crystal & symmetry & case & functional & remark & result & observed \\
\hline
ordered In0.5Ga0.5Se0.25Te0.75 & Fmm2 & (100) biaxial strain, ε = +1.5% & r2SCAN+rVV10 & - & computed smallest direct gap 0.776 eV & - \\
wurtzite BN & - & uniaxially strained by +3% along [0001] & GGA-PBEsol & without LO-TO splitting & highest zone-center phonon frequency 1095 cm-1 & unstrained BN (hexagonal, AA' stacking, P63/mmc): highest zone-centre phonon 1367 cm⁻¹ (infrared spectroscopy) \\
ZrNiSi2 & Pmn2_1 & (010) biaxial strain, ε = -0.5% & GGA-PBE & - & volume 14 Å³/atom & - \\
NiB & P63/mmc & +3% biaxial strain in the (0001) plane & GGA-PBEsol & - & strain normal to the (0001) plane -3.057 % & - \\
TaTiC2 & R-3m & +2.4% [1-100] uniaxial strain, lateral dimensions fixed & GGA-PBE & - & density of states within about 0.2 eV of the Fermi level 0.307 states/eV per atom; mean Fermi velocity 6.448 10⁵ m/s; energy relative to the unstrained cell 10.07 meV/atom; uniaxial stress, positive in tension 12.53 GPa & - \\
ordered Hf0.4Zr0.6N & R-3m & uniaxially strained by -1.2% along [1-100] & PET-OMAD-S (machine-learned potential) & - & energy relative to the unstrained cell 1.600 meV/atom; uniaxial stress, positive in tension -3.674 GPa & - \\
K3Re2OBr10 & I4/mmm & - & MACE-MPA-0 (machine-learned potential) & - & formation energy -1.2 eV/atom & - \\
cubic PbTiO3 & Pm-3m & started as Pmmm & DFT-LDA & doubtful: it includes the strain energy of another functional's geometry & energy relative to the P4mm structure -6.55 meV/atom & - \\
ZnTe & - & (001) biaxial strain, ε = +0.75% & PBE+D3 & - & energy relative to the unstrained cell 0.512 meV/atom; mean in-plane stress, positive in tension 0.376 GPa & - \\
rock-salt AgBr & Fm-3m & - & r2SCAN meta-GGA & - & shear modulus (Hill average) 10.06 GPa; Young's modulus (Hill average) 28.11 GPa; elastic constant C11 66.61 GPa; elastic constant C12 35.48 GPa; elastic constant C44 7.45 GPa & shear modulus 8.8 GPa, Young's modulus 24.7 GPa, C11 56.3 GPa (rock-salt, single crystal, 300 K), C12 33 GPa (single crystal, 293 K, ultrasonic), C44 7.2 GPa (300 K) \\
Nb2Zr2TiN5 & R-3m & with the lattice vectors of Hf2Zr2TiN5 & GGA-PBEsol & - & computed band gap 0.0 eV & - \\
YTaO4 & C2/m & uniaxially strained by -3% along [100] & GGA-PBE & - & computed smallest direct gap 4.210 eV & unstrained YTaO4 (C2/c): optical gap 5.0 eV (single crystal, absorption edge from Tauc plots of polarized transmittance) \\